Calculated properties

Hf$_2$Ti$_3$CN$_4$ (I4mm, no. 107) by hybrid DFT (HSE06) -> near-Fermi-level density of states (DOS, window half-width ≈ 0.2 eV) 0.311 states/eV per atom
Ti2MnTe6 (C2/m) by rVV10 -> near-Fermi-level density of states (DOS, window half-width ≈ 0.2 eV) 0.553 states/eV per atom, spin polarization near E$_F$ 20.47 %, Hill shear modulus 15.73 GPa, E$_{Hill}$ 40.55 GPa, largest local spin magnetic moment μ$_{spin}$ 3.124 μ_B, ν$_H$ 0.289
RhPd$_8$ (I4/mmm, no. 139), (110) slab, 17.4 Å film by vdW-DF2 -> near-Fermi-level density of states (DOS, window half-width ≈ 0.2 eV) 2.180 states/eV per atom
UPdIn (P$\bar{6}$2m, no. 189) by hybrid DFT (HSE06) -> near-Fermi-level density of states (DOS, window half-width ≈ 0.2 eV) 0.462 states/eV per atom, spin polarization near E$_F$ 16.78 %, largest local spin magnetic moment μ$_{spin}$ 2.069 μ_B [experimental value: ordered moment 1.5 μB (for U)]
V$_2$Se (P4/nmm, no. 129), 2D sheet, 2 layers by TM -> near-Fermi-level density of states (DOS, window half-width ≈ 0.2 eV) 0.825 states/eV per atom
Hf$_2$S$_3$, (010) thin film, about 11 Å thick, with Te for the outermost S by DFT (PBEsol) -> near-Fermi-level density of states (DOS, window half-width ≈ 0.2 eV) 0.382 states/eV per atom
TiVW (P4/nmm, no. 129), (100) slab, 6.2 Å film by DFT (PBEsol) -> near-Fermi-level density of states (DOS, window half-width ≈ 0.2 eV) 1.268 states/eV per atom
HfZr$_2$Ag, (110) thin film, about 9 Å thick, with Sc for the outermost Zr by hybrid DFT (HSE06) -> near-Fermi-level density of states (DOS, window half-width ≈ 0.2 eV) 0.629 states/eV per atom
ScRh$_2$Si$_2$ (I4/mmm, no. 139), (100) slab, 3.9 Å film by DFT (r2SCAN) -> near-Fermi-level density of states (DOS, window half-width ≈ 0.2 eV) 0.681 states/eV per atom
Ru$_3$Ir (P6$_3$/mmc, no. 194) by DFT (PBEsol) -> near-Fermi-level density of states (DOS, window half-width ≈ 0.2 eV) 0.850 states/eV per atom
V$_2$W$_7$ (P$\bar{3}$m1, no. 164), (10$\bar{1}$0) slab, 15.2 Å film by HSEsol -> near-Fermi-level density of states (DOS, window half-width ≈ 0.2 eV) 0.408 states/eV per atom
Ti$_4$CuGaN$_2$ (P$\bar{6}$m2, no. 187) by BEEF-vdW -> near-Fermi-level density of states (DOS, window half-width ≈ 0.2 eV) 0.617 states/eV per atom